DFT results

Calculations on trigonal Fe<sub>2</sub>Li<sub>2</sub>B<sub>2</sub>O<sub>7</sub> (P-31c, trigonal) with PBE+U yield a lattice constant a of 4.916 Å and a lattice constant c of 14.46 Å. When unstrained PbTiO3 (P4mm) is measured, the density is 7.72 g/cm³ (ceramic). When unstrained PbTiO3 (P4mm) is measured, a = 3.904, c = 4.157 Å (295 K, experimental ambient value quoted from Joseph et al.). Calculations on tetragonal PbTiO3 (P4mm) (-1% biaxial strain in the (001) plane) with GGA-PBE yield a lattice constant a of 3.803 Å, a lattice constant c of 4.855 Å, a density of 7.166 g/cm³, a mean distance to the nearest neighbour of 1.989 Å, a shortest distance from Pb to its first shell of neighbours of 2.484 Å and a longest distance from Pb to its first shell of neighbours of 2.484 Å. Measurements on BaAl4 (I4/mmm) find a = 4.566 Å (BaAl4 type) and a density of 3.54 g/cm³ (X-ray density). With r²SCAN, we obtain for tetragonal BaAl<sub>4</sub> intermetallic (I4/mmm, tetragonal) a lattice constant a of 4.568 Å, a lattice constant c of 11.30 Å, a density of 3.454 g/cm³, a mean distance to the nearest neighbour of 2.868 Å, a shortest distance from Ba to its first shell of neighbours of 3.501 Å and a longest distance from Ba to its first shell of neighbours of 3.633 Å. Calculations on Mg17Gd6Sn6C (Fm-3m) with PBE+U yield a lattice constant a of 14.20 Å. When TaYO4 (M' monoclinic, P2/c) is measured, the density is 7.55 g/cm³ (lightly doped phosphor). When TaYO4 (P2/c) is measured, a = 5.109, c = 5.296 Å (powder, synchrotron X-ray diffraction, on the paper's own axes). With GGA-PBE, we obtain for M'-TaYO<sub>4</sub> (P2/c, monoclinic) (at 5 GPa) a lattice constant a of 5.111 Å, a lattice constant b of 5.424 Å, a lattice constant c of 5.298 Å, a density of 7.598 g/cm³, a mean distance to the nearest neighbour of 1.981 Å and a shortest distance from Ta to its first shell of neighbours of 1.879 Å. With r²SCAN, we obtain for HfSn3O8 (I-42m) (at 7.5 GPa) a lattice constant a of 4.996 Å, a lattice constant c of 10.50 Å, a density of 8.396 g/cm³, a mean distance to the nearest neighbour of 2.006 Å, a shortest distance from Sn to its first shell of neighbours of 1.968 Å and a longest distance from Sn to its first shell of neighbours of 2.027 Å. With PBE+U, we obtain for orthorhombic europium manganese cobalt silicide (Eu<sub>2</sub>Mn<sub>2</sub>CoSi<sub>5</sub>) (Ibam, orthorhombic) a lattice constant a of 9.804 Å, a lattice constant b of 12.14 Å and a lattice constant c of 5.568 Å. With GGA-PBE, we obtain for orthorhombic B<sub>5</sub>N<sub>2</sub>P<sub>3</sub> (Imm2, orthorhombic) (+1% biaxial strain in the (010) plane) a lattice constant a of 3.001 Å, a lattice constant b of 14.76 Å, a lattice constant c of 4.260 Å, a density of 3.080 g/cm³, a mean distance to the nearest neighbour of 1.730 Å and a shortest distance from B to its first shell of neighbours of 1.593 Å. Measurements on unstrained TiGdGe (I4/mmm) find a = 4.08, c = 15.45 Å (diffraction). With GGA-PBEsol, we obtain for CeScSi-type TiGdGe (-2% biaxial strain in the (001) plane) a lattice constant a of 3.922 Å, a lattice constant c of 15.68 Å, a density of 7.647 g/cm³, a mean distance to the nearest neighbour of 2.778 Å, a shortest distance from Gd to its first shell of neighbours of 2.919 Å and a longest distance from Gd to its first shell of neighbours of 3.593 Å. Calculations on orthorhombic MnFe<sub>2</sub>Co intermetallic (Cmmm, orthorhombic) (+4.5% biaxial strain in the (100) plane) with GGA-PBEsol yield a lattice constant a of 2.642 Å, a lattice constant b of 4.128 Å, a lattice constant c of 8.289 Å, a density of 8.289 g/cm³, a mean distance to the nearest neighbour of 2.450 Å and a shortest distance from Fe to its first shell of neighbours of 2.450 Å. Calculations on CuPt-ordered In<sub>0.5</sub>Ga<sub>0.5</sub>Sb with GGA-PBEsol yield a lattice constant a of 4.465 Å, a lattice constant c of 21.96 Å, a density of 5.624 g/cm³ and a mean distance to the nearest neighbour of 2.694 Å. Calculations on HfTiNbN3 (P3m1) with DFT-LDA yield a lattice constant a of 3.071 Å, a lattice constant c of 7.504 Å, a density of 9.787 g/cm³ and a mean distance to the nearest neighbour of 2.151 Å. Calculations on tetragonal hafnium cobalt nickel silicide (HfCoNiSi<sub>2</sub>) (I-4m2, tetragonal) (-1.6% biaxial strain in the (001) plane) with r²SCAN yield a lattice constant a of 3.629 Å, a lattice constant c of 9.818 Å, a density of 9.049 g/cm³, a mean distance to the nearest neighbour of 2.350 Å, a shortest distance from Si to its first shell of neighbours of 2.234 Å and a longest distance from Si to its first shell of neighbours of 2.303 Å. With GGA-PBEsol, we obtain for rhombohedral ordered In<sub>1.5</sub>Ga<sub>0.5</sub>O<sub>3</sub> (R3, rhombohedral) (+1% biaxial strain in the (0001) plane) a lattice constant a of 5.446 Å, a lattice constant c of 14.09 Å, a density of 7.021 g/cm³, a mean distance to the nearest neighbour of 2.059 Å, a shortest distance from O to its first shell of neighbours of 1.983 Å and a longest distance from O to its first shell of neighbours of 2.286 Å. With DFT-LDA, we obtain for rhombohedral ordered Sn<sub>0.2</sub>Ge<sub>0.8</sub>S<sub>0.4</sub>Se<sub>0.6</sub> (R3m, rhombohedral) (+2% biaxial strain in the (10-10) plane) a lattice constant a of 3.861 Å, a lattice constant c of 49.68 Å, a density of 5.427 g/cm³, a mean distance to the nearest neighbour of 2.615 Å, a shortest distance from Sn to its first shell of neighbours of 2.683 Å and a longest distance from Sn to its first shell of neighbours of 2.719 Å. With GGA-PBE, we obtain for rhombohedral cobalt nickel silicide (Co<sub>3</sub>NiSi<sub>4</sub>) (R3, rhombohedral) (+3% biaxial strain in the (0001) plane) a lattice constant a of 6.465 Å, a lattice constant c of 7.570 Å, a density of 6.323 g/cm³, a mean distance to the nearest neighbour of 2.346 Å, a shortest distance from Ni to its first shell of neighbours of 2.323 Å and a longest distance from Ni to its first shell of neighbours of 2.767 Å.